DFT results

compound	space group	system	theory	remark	result	observed
Li$_{6}$O$_{2}$ClBr	#123	+1% biaxial strain in the (001) plane	r²SCAN	-	lattice strain perpendicular to the (001) planes -0.666 %	-
Pd$_{2}$Ni$_{7}$Sn$_{3}$	#156	-	PET-OMat-S (machine-learned potential)	-	C$_{11}$ 240.2 GPa; C$_{12}$ 133.5 GPa; C$_{13}$ 103.3 GPa; C$_{33}$ 240.4 GPa; C$_{44}$ 16.65 GPa	-
aluminum tantalate	#36	-	SevenNet-l3i5 (machine-learned potential)	-	V/N 12 Å3/atom	AlTaO4 (C2/m): volume 11.73 Å³/atom (diffraction)
Mo$_{2}$Ni$_{3}$P	#194	-0.75% biaxial strain in the (10-10) plane	GGA-PBEsol	-	V/N 12 Å3/atom	-
Ti$_{3}$Ta$_{2}$Al$_{11}$	#99	-	EAM (force field)	-	V/N 17 Å3/atom	-
Pb3Hf2O7	I4/mmm	-	WC	-	calculated electronic band gap 2.0 eV	-
Sc$_{4}$AlN$_{5}$	#12	-1% biaxial strain in the (010) plane	GGA-PBE	-	energy relative to the unstrained structure 3.402 meV/atom; mean in-plane stress σ$_{∥}$ (positive = tensile) -4.807 GPa	-
rock-salt niobium carbide	#225	-	GGA-PBEsol	without LO-TO splitting	maximum zone-center phonon frequency (no LO-TO splitting) 543 1/cm	zone-centre TO phonon 17 THz (zone-centre optical mode, TO and LO not distinguished)
MgCdTe$_{2}$	#156	-	RPBE	-	V/N 36 Å3/atom	-
lutetium tritelluride	-	2D slab, on the lattice of YTe3	DFT-LDA	-	calculated electronic band gap 0.0 eV	-
Hg5S3Se2	R-3m	on the lattice of Pb5S3Se2	GGA-PBEsol	-	average nearest-neighbor distance 2.889 Å; mean distance between the mercury site and the 6 closest atoms 2.997 Å	-
CdZn$_{2}$O$_{3}$	#8	+2.25% uniaxial strain along [100], other dimensions held	GGA-PBE	-	average nearest-neighbor distance 2.045 Å; shortest O–X distance (X in the first shell) 1.978 Å; longest center-to-vertex distance in the O coordination polyhedron 2.243 Å	-
antiperovskite ErRh3C	-	-	GGA-PBEsol	-	lowest zone-center optical phonon frequency (negative if imaginary) 104.9 1/cm	-
olivine lithium iron phosphate	-	+1% uniaxial strain along [100]	GGA-PBEsol	not the ground state	longest center-to-vertex distance in the P coordination polyhedron 1.569 Å; mean transverse normal strain -0.255 %	-
copper magnesium tin sulfide	#164	at 4 GPa	GGA-PBE	-	volume change -8.779 %	-
L12 PdCu$_{3}$	-	-2% biaxial strain in the (001) plane	PET-OMat-S (machine-learned potential)	-	energy relative to the unstrained structure 5.357 meV/atom; mean in-plane stress σ$_{∥}$ (positive = tensile) -3.524 GPa	-